Cs₂ZrCl₆ (cesium zirconium chloride) in #164, uniaxial strain ∥ [11̄00]: +0.5%
functional: PET-OMAD-S (machine-learned potential)
remark: without LO-TO splitting
ω_max(Γ): 313 cm^-1

ScGaN₂ (scandium gallium nitride) in #10, (100) biaxial strain, ε = +1.2%
functional: DFT-r2SCAN
remark: without LO-TO splitting
ω_max(Γ): 708 cm^-1

NaBaSF in #129
functional: DFT-r2SCAN
remark: without LO-TO splitting
ω_max(Γ): 322 cm^-1

Li₂RuZnC₆N₆ in #225
functional: DFT-PBEsol
remark: without LO-TO splitting
ω_max(Γ): 2200 cm^-1

BaCdIn₃ intermetallic in #107
functional: PET-OMAD-S (machine-learned potential)
remark: without LO-TO splitting
ω_max(Γ): 156 cm^-1

PbSnSSe in R3m
functional: PET-MAD-S 1.6 (machine-learned potential)
remark: without LO-TO splitting
ω_max(Γ): 177 cm^-1

InGa₂Al₃As₄Sb₂ in #8, uniaxial strain ∥ [100]: +3%
functional: DFT-PBEsol
remark: without LO-TO splitting
ω_max(Γ): 343 cm^-1

Co₂AlGe₂ (cobalt aluminum germanide) in #164
functional: PET-OMat-S (machine-learned potential)
remark: without LO-TO splitting
ω_max(Γ): 342 cm^-1

CrLi₈ intermetallic in #139
functional: DFT-r2SCAN
remark: without LO-TO splitting
ω_max(Γ): 329 cm^-1

Sc2YAl2N5 in R3m, +3% biaxial strain in the (0001) plane, other dimensions held
functional: HISS
remark: without LO-TO splitting
ω_max(Γ): 723 cm^-1

ReIr₅ intermetallic in #65, (001) biaxial strain, ε = +3%
functional: PET-OMAD-S (machine-learned potential)
remark: without LO-TO splitting
ω_max(Γ): 186 cm^-1

cubic double perovskite Sr₂AlNbO₆
functional: DFT-PBEsol
remark: without LO-TO splitting
ω_max(Γ): 841 cm^-1

NiTi in P21/m, +2.4% shear strain between [100] and [010]
functional: DFT-HSE06
remark: without LO-TO splitting
ω_max(Γ): 260 cm^-1

MgHfF₆ (magnesium hafnium fluoride) in #148, at the lattice parameters of MgTiF₆
functional: revPBE0+SOC
remark: without LO-TO splitting
ω_max(Γ): 659 cm^-1

Ga₂AlAs₃ (gallium aluminum arsenide) in #157
functional: PET-OMat-S (machine-learned potential)
remark: without LO-TO splitting
ω_max(Γ): 343 cm^-1

BeCd₂Zn₅Se₈ (beryllium cadmium zinc selenide) in #160
functional: MACE-MPA-0 (machine-learned potential)
remark: without LO-TO splitting
ω_max(Γ): 514 cm^-1

β-ZnMoO₄, (100) biaxial strain, ε = -1.5%
functional: PET-OMat-S (machine-learned potential)
remark: without LO-TO splitting
ω_max(Γ): 805 cm^-1
observed: unstrained ZnMoO4 (P2/c): highest zone-centre phonon 878 cm⁻¹ (powder, FT-Raman)

Cd₃Zn₅S₅Se₃ in #156
functional: DFT-PBEsol
remark: without LO-TO splitting
ω_max(Γ): 332 cm^-1

MgNaAgSnS₄ in #82, uniaxial strain ∥ [001]: +0.8%
functional: DFT-r2SCAN
remark: without LO-TO splitting
ω_max(Γ): 348 cm^-1

WO₃ (tungsten oxide) in #204
functional: DFT-PBEsol
remark: without LO-TO splitting
ω_max(Γ): 1021 cm^-1

B3PAsSb in P3m1
functional: PET-MAD-S 1.6 (machine-learned potential)
remark: without LO-TO splitting
ω_max(Γ): 790 cm^-1

InGa4AsP4 in R3m
functional: PET-OMat-S (machine-learned potential)
remark: without LO-TO splitting
ω_max(Γ): 366 cm^-1

Ba₃SnS₄ (barium tin sulfide) in #25, pressurized to 8 GPa
functional: DFT-PBEsol
remark: without LO-TO splitting
ω_max(Γ): 290 cm^-1

TiCoCuSn intermetallic in #216
functional: vdW-DF2
remark: without LO-TO splitting
ω_max(Γ): 188 cm^-1

CsMg₄Sb₃ (cesium magnesium antimonide) in #123
functional: DFT-r2SCAN
remark: without LO-TO splitting
ω_max(Γ): 277 cm^-1

W₃MoS₅Se₃ in #156
functional: rVV10
remark: without LO-TO splitting
ω_max(Γ): 436 cm^-1

ZrNiCuSi₂ (zirconium nickel copper silicide) in #119, uniaxial strain ∥ [100]: +2.4%
functional: DFT-PBEsol
remark: without LO-TO splitting
ω_max(Γ): 509 cm^-1

KCuH₂ (potassium copper hydride) in #12
functional: DFT-PBEsol
remark: without LO-TO splitting
ω_max(Γ): 1386 cm^-1

AgCuZnSiS₄ in #82
functional: DFT-PBEsol
remark: without LO-TO splitting
ω_max(Γ): 490 cm^-1

MgCuZn₂ intermetallic in #139
functional: DFT-PBEsol
remark: without LO-TO splitting
ω_max(Γ): 301 cm^-1

Cd₃Mg₂Te₅ (cadmium magnesium telluride) in #160
functional: DFT-r2SCAN
remark: without LO-TO splitting
ω_max(Γ): 271 cm^-1

LuInF₄ (lutetium indium fluoride) in #15
functional: DFT-r2SCAN
remark: without LO-TO splitting
ω_max(Γ): 550 cm^-1